{"compound": "PbS", "space_group": "P21/m", "method": "PBEsol", "computed VBM–CBM gap [eV]": 0.4, "lab value": "PbS (phase not stated): band gap 0.41 eV (bulk value)"}
{"compound": "Sc5Si3", "space_group": "#193", "method": "AM05", "D(E) averaged from about 0.4 eV below to about 0.4 eV above EF [states/eV per atom]": 0.694}
{"compound": "rutile PbO2", "method": "r2SCAN", "a-axis lattice constant [Å]": 4.984, "length of lattice vector c [Å]": 3.407, "lab value": "a = 4.93, c = 3.37 Å (rutile)"}
{"compound": "RuCaP", "space_group": "#129", "system": "(101) slab, 10.4 Å slab", "method": "HSE06", "D(E) averaged from about 0.2 eV below to about 0.2 eV above EF [states/eV per atom]": 0.552}
{"compound": "LiNbO3-type ZnSnO3", "space_group": "R3c", "system": "Ta substituting for Zn, 1 in 8", "method": "r2SCAN", "a-axis lattice constant [Å]": 5.356, "length of lattice vector c [Å]": 14.26, "average bond length at the dopant site (3 nearest neighbors) [Å]": 1.932, "change in cell volume per atom [%]": 4.443}
{"compound": "Ag2H2F5", "space_group": "#71", "system": "(100) slab, 5.3 Å slab", "method": "LDA", "work function φ [eV]": 7.1}
{"compound": "Ni3Pt2", "space_group": "#139", "system": "(101) slab, 10.6 Å slab", "method": "MEAM (force field)", "specific surface energy [J m-2]": 1.8}
{"compound": "ordered BiSeCl0.5I0.5", "space_group": "#156", "system": "sulfur atom occupying an iodine lattice site, site fraction 1/4", "method": "HSE06+D3(BJ)", "computed max. energy gap near EF [eV]": 1.059, "computed energy gap between occupied and unoccupied states [eV]": 0.116, "total spin magnetic moment of the cell [μB]": 1, "largest atomic spin magnetic moment [μB]": 0.330}
{"compound": "Zr5S2Se8", "space_group": "P-1", "system": "Sb substituting for S, 1 in 4", "method": "rVV10", "substitutional energy [eV]": 2.9}
{"compound": "Au2Co3Ta2", "space_group": "#166", "method": "EAM (force field)", "mean atomic volume [Å^3/atom]": 15}
{"compound": "CuNi", "space_group": "#194", "system": "(10-10) slab, 8.6 Å slab", "method": "r2SCAN", "D(E) averaged from about 0.2 eV below to about 0.2 eV above EF [states/eV per atom]": 0.857, "spin polarization P close to the Fermi level [%]": -59.58, "largest atomic spin magnetic moment [μB]": 0.749}
{"compound": "Be3CdZn3S7", "space_group": "R3m", "system": "neutral Be vacancy (site 1 of 3), 42-atom cell", "method": "r2SCAN", "remark": "doubtful: the moment doesn't fit the electron count, so bands are partly filled on this k-mesh", "computed max. energy gap near EF [eV]": 2.245, "computed energy gap between occupied and unoccupied states [eV]": 0.000}
{"compound": "Cd6Zn2Se5Te3", "space_group": "P3m1", "system": "P substituting for Se (site 2 of 5), 1 in 15", "method": "HSE06", "computed energy gap between occupied and unoccupied states [eV]": 0.000}
{"compound": "VNbTi", "space_group": "#129", "system": "(110) slab, 6.7 Å slab", "method": "LDA", "D(E) averaged from about 0.2 eV below to about 0.2 eV above EF [states/eV per atom]": 1.595}
{"compound": "BiSb5Te9", "space_group": "#156", "system": "neutral antimony vacancy defect (site 3 of 5), 45-atom supercell, referenced to the pure elements", "method": "LDA", "remark": "doubtful: it includes the strain energy of another functional's geometry", "defect formation energy [eV]": 2.1}
{"compound": "GeBiTe3", "space_group": "P-31m", "system": "sheet, 2 layers", "method": "r²SCAN+D3(BJ)-ATM", "cleavage energy [J m-2]": 0.2}
{"compound": "Li2TaNbO6", "space_group": "P4mm", "system": "Ti substituting for Nb, 1 in 4", "method": "r2SCAN", "a-axis lattice constant [Å]": 5.528, "length of lattice vector c [Å]": 4.029, "average bond length at the dopant site (5 nearest neighbors) [Å]": 1.924, "change in cell volume per atom [%]": -0.986}
{"compound": "Sc2Bi2Sb2Te9", "space_group": "Cm", "system": "sheet, 1 layer", "method": "HSE03", "computed Eg^dir [eV]": 1.426}
{"compound": "GaZn8Ni6", "space_group": "#148", "method": "SOGGA", "remark": "doubtful: it includes the strain energy of another functional's geometry", "E_f [eV/atom]": -0.1}
{"compound": "BiCdKCl6", "space_group": "#149", "system": "(11-20) slab, 10.4 Å slab", "method": "AM05", "ionization potential (IP) [eV]": 6.9}
{"compound": "AlFeLa2O6", "space_group": "#87", "method": "r²SCAN+rVV10", "remark": "not the ground state", "magnetic moment per atom [μ_B/atom]": 0.5}
{"compound": "Al4NbZr", "space_group": "#216", "method": "PBEsol", "D(E) averaged from about 0.4 eV below to about 0.4 eV above EF [states/eV per atom]": 0.424}
{"compound": "Y6As2PS3", "space_group": "#2", "method": "r2SCAN", "D(E) averaged from about 0.4 eV below to about 0.4 eV above EF [states/eV per atom]": 0.300}
{"compound": "CaMgSn2O6", "space_group": "R3", "method": "HSE06", "mean atomic volume [Å^3/atom]": 12}
{"compound": "Pu4BiSb3", "space_group": "Pm-3m", "method": "BEEF-vdW", "E_f [eV/atom]": -0.7}
{"compound": "tetragonal InAgSe2", "system": "(110) slab, 8.6 Å slab", "method": "SCAN", "remark": "doubtful: it includes the strain energy of another functional's geometry", "specific surface energy [J m-2]": 0.3}
{"compound": "InPu", "space_group": "#123", "system": "(110) slab, 11.0 Å slab", "method": "PBEsol", "specific surface energy [J m-2]": 1.1}
{"compound": "SnCdNa2Cl6", "space_group": "#146", "system": "selenium atom occupying a chlorine lattice site (site 1 of 2), site fraction 1/24", "method": "r2SCAN", "total spin magnetic moment of the cell [μB]": 1, "largest atomic spin magnetic moment [μB]": 0.244}
{"compound": "Al4Mo2Sc", "space_group": "#139", "system": "(101) slab, 16.5 Å slab", "method": "LDA", "work function φ [eV]": 4.7}
{"compound": "GeRhTe3", "space_group": "#148", "system": "2D sheet, N = 2 layers", "method": "HSE06+D3", "cleavage energy [J m-2]": 0.3}
{"compound": "SnHf2Se6", "space_group": "#162", "system": "2D sheet, N = 2 layers", "method": "HSE06+D3", "E_vac − E_CBM [eV]": 5.5}
{"compound": "GeS2", "space_group": "P42/nmc", "method": "vdW-DF", "mean atomic volume [Å^3/atom]": 25, "lab value": "GeS2 (I-42d): volume 22.88 Å³/atom (diffraction)"}